Calculated properties

Formula & Symmetry & System & Method & Result & experiment \\
\hline
scheelite-type yttrium vanadate & - & - & HSE06 & theoretical energy gap 4.40 eV & YVO4 (zircon, I41/amd): band gap 3.8 eV (single crystal, optical absorption and reflectance) \\
RhVO4 & Cmcm & - & HSE06 & theoretical min. direct gap 2.36 eV; theoretical electronic band gap Eg with SOC included 2.14 eV & - \\
ordered Ga0.5Al0.5N & Pna21, No. 33 & - & an optimally tuned hybrid with spin-orbit coupling & theoretical energy gap 5.04 eV & - \\
Ag2MnCrSe4 & R3m & - & r2SCAN & volume 21.5 Å3/atom & - \\
MgNi2O4 & I41/amd, No. 141 & - & r2SCAN+U & net magnetic moment μ 0.29 μB per atom & - \\
AgBiP2S6 & P21 & - & r2SCAN+rVV10 & volume 21.7 Å3/atom & AgBiP2S6 (P-1): volume 21.67 Å³/atom (293 K, diffraction) \\
HfZr4N4 & I4/m, No. 87 & - & r2SCAN & bulk modulus B0 223 GPa & - \\
BiAl2O3F3 & P31m, No. 157 & - & HSE06 & theoretical min. direct gap 6.38 eV & - \\
LaNiIrAs2 & P4/nmm & (101) surface, no spin & r2SCAN & γ_surf 0.95 J/m^2 & - \\
Ca2Cu2Zn & Immm, No. 71 & (1 1 0)-oriented surface & PBEsol & γ_surf 0.76 J/m^2 & - \\
MgCdGeTe4 & I-4 & - & r2SCAN+rVV10 & bulk modulus B0 31 GPa & - \\
La5BiTi6Sb6O36 & C2, No. 5 & (0 1 1)-oriented surface & r2SCAN & γ_surf 0.95 J/m^2 & - \\